Simulation summary

formula & space group & case & functional & calculated band gap [eV] & experimental value \\
\hline
c-BP & - & -1.2% biaxial strain in the (110) plane & GW (G₀W₀@PBE) & 1.78 & unstrained BP (F-43m): band gap 2.0 eV (300 K) \\
ordered Cd$_{0.5}$Hg$_{0.5}$Br$_2$ & - & 2D sheet, +3.2% uniaxial strain in its plane, at right angles to a shortest lattice vector, other dimensions held & r2SCAN & 2.60 & - \\
MgSn5O6 & Pm & at 7.5 GPa & PBE & 0.33 & - \\
ordered Mg$_{0.375}$Zn$_{0.625}$Se & #6 & - & PBE & 1.69 & - \\
GaAl$_2$N$_3$ & #36 & +4.5% shear strain between [010] and [100] & mBJ & 4.49 & GaAl2N3 (alloy, P63mc): band gap 4.87 eV (film, optical transmittance and reflectance) \\
GaAgK₂F₆ & Fm3̄m & - & HSE06@PBE & 4.11 & - \\
SiH & #164 & -1% biaxial strain in the (0001) plane & LDA & 1.76 & - \\
Pt3PdGe2Si2 & Pm & at 4 GPa & revTPSS & 0.00 & - \\
NbMoS4 & R3m & +1.6% uniaxial strain along [1-100] & r²SCAN+rVV10 & 0.00 & - \\
LaCaAlTiO$_6$ & #216 & - & HSE06 & 4.51 & - \\
NaBiTi2O6 & P4mm & +1.5% biaxial strain in the (001) plane & GW (G₀W₀@PBE) & 3.82 & unstrained Bi0.5Na0.5TiO3 (rhombohedral perovskite, R3c): band gap 3.3 eV \\
TiSiO$_4$ & #65 & +1% uniaxial strain along [001] & PBE0 & 3.35 & - \\